At the MACE-MPA-0 (machine-learned potential) level, GeO3Sn (Amm2) (constrained to the GeTiO3 lattice) (remark: without LO-TO splitting) shows a top optical phonon of 820 cm⁻¹.
According to rev-vdW-DF2, aluminium thiophosphate (P-42c) (remark: without LO-TO splitting) has a top optical phonon of 570 cm⁻¹.
At the r²SCAN level, tantalum monophosphide (P-6m2) (-1.2% (0001) biaxial strain) (remark: without LO-TO splitting) shows a top optical phonon of 369 cm⁻¹. Experimentally, unstrained TaP (I41md) has a highest zone-centre phonon of 411 cm⁻¹ (single crystal, Raman at room temperature).
At the PET-OMat-S (machine-learned potential) level, ditantalum pentoxide (C2/m) (remark: without LO-TO splitting) shows a top optical phonon of 973 cm⁻¹.